Calculated properties

[HISS] Cu2LaP2 (P-3m1, No. 164): electronic density of states near the Fermi level (within about 0.2 eV) = 0.443 states/eV per atom
[DFT-r2SCAN] InCuAg4(010) surface (Amm2, No. 38), 5.9 Å thick film (remark: doubtful): electronic density of states near the Fermi level (within about 0.2 eV) = 0.320 states/eV per atom
[r²SCAN+rVV10] Zr3Nb3C2N4 (P4mm), Ta substituting for Nb (site 1 of 3), 1 in 12: electronic density of states near the Fermi level (within about 0.4 eV) = 0.340 states/eV per atom
[DFT-HSE06] ZrAg2CuLiSe4 (P-42m, No. 111): theoretical density = 5.106 g/cc, mean nearest-neighbor separation = 2.556 Å, cell parameter a = 6.186 Å, c-axis lattice parameter = 5.893 Å, mean interatomic distance between silver and its 4 nearest neighbouring atoms = 2.679 Å, mean interatomic distance between copper and its 4 nearest neighbouring atoms = 2.472 Å
[SCAN+rVV10] LaPt3Al2 (Cmcm), (110) surface, 19.0 Å film: E_vac − E_F = 3.88 eV
[PET-OMAD-S (machine-learned potential)] InAuMgCa(010) surface (Cmc21, No. 36), 5.2 Å thick film: E_surf = 0.71 J/m2
[DFT-PBEsol] Ti3Sc5N8 (R-3m, No. 166): electronic density of states near the Fermi level (within about 0.4 eV) = 0.257 states/eV per atom, Voigt–Reuss–Hill shear modulus = 186.6 GPa, Hill Young's modulus E_H = 446.6 GPa, second-order elastic constant C11 = 489.6 GPa, second-order elastic constant C12 = 119.8 GPa, second-order elastic constant C13 = 124.8 GPa
[r²SCAN+SOC] Cd2BiAsO6 (Cmc21), neutral Cd interstitial, 40-atom cell, from the pure elements (remark: doubtful: it includes the strain energy of another functional's geometry): formation energy E_f = 3.00 eV
[HSE06+D3(BJ)] AgNCO (Cmcm), Na substituting for Ag, 12.5% Na: calculated max. energy gap near E_F = 3.716 eV, calculated electronic gap between occupied and empty levels = 3.716 eV; vs observed: undoped AgNCO (Cmcm): optical gap 4.0 eV (optical)
[DFT-r2SCAN] CoSc2Mg2(110) surface (I4/mmm, No. 139), 8.8 Å thick film: mean nearest-neighbor separation = 2.792 Å, z_max − z_min of the slab's atomic positions = 6.845 Å, shortest interatomic distance = 2.523 Å
[DFT-r2SCAN] RhCo2PdO6 (R3, No. 146): mean atomic volume = 10.0 Å³ per atom
[DFT-HSE06] Al2Sr3Ge2(010) surface (Immm, No. 71), 7.2 Å thick film: calculated band-gap energy = 0.00 eV